We ran DFT (LDA) on orthorhombic platinum silicide [#62] and found that its calculated energy band gap is 0.00 eV. When PtSi (Pnma) is measured, the band gap is 0 eV (B31, a metal, no gap). We ran RPBE on B2 PdMg (under biaxial strain of -1% in the (001) plane) and found that its product of resistivity and electron mean free path along the c direction is 8.607 10⁻¹⁶ Ω m² and its ⟨σ∥⟩ (tension positive) is 0.556 GPa. We ran DFT-PBE on TiWN [#160] and found that its DOS near EF (about ±0.2 eV) is 0.587 states/eV per atom and its average electron speed at the Fermi level is 3.876 10⁵ m/s. We ran PET-OMat-S (machine-learned potential) on Ti3Sb [P63/mmc] and found that its cell volume per atom is 17.9 Å³/atom. In the lab, Ti3Sb (Pm-3n) shows a volume of 17.76 Å³/atom (diffraction).